First-principles data

| Crystal | Symmetry | Case | Theory | Theoretical bandgap energy [eV] | measured |
|---|---|---|---|---|---|
| orthorhombic PdCuAuSn | Pmm2, orthorhombic | (100) biaxial strain, ε = -3.6% | PBE | 0.00 | - |
| half-Heusler LiMgAs | - | +0.75% [001] uniaxial strain | HSE06@PBE | 1.99 | - |
| In5BN6 | Pmm2 | - | PBE | 0.00 | - |
| tetragonal Al3P2As | I-4m2, tetragonal | - | HSE06 | 2.21 | - |
| cubic silver oxide | Pn-3m, cubic | - | PBEsol0 | 1.93 | band gap 1.2 eV |
| tetragonal lead metastannate (PbSnO3) | P4mm, tetragonal | - | HSE06 | 2.30 | PbSnO3 (Fd-3m): band gap 2.8 eV (powder, UV-vis diffuse reflectance) |
| tetragonal Co2Cu | I4/mcm, tetragonal | - | r2SCAN | 0.00 | - |
| monoclinic Al2TaNbO8 | Cm, monoclinic | (001) biaxial strain, ε = -3% | HSE06@PBE | 5.43 | - |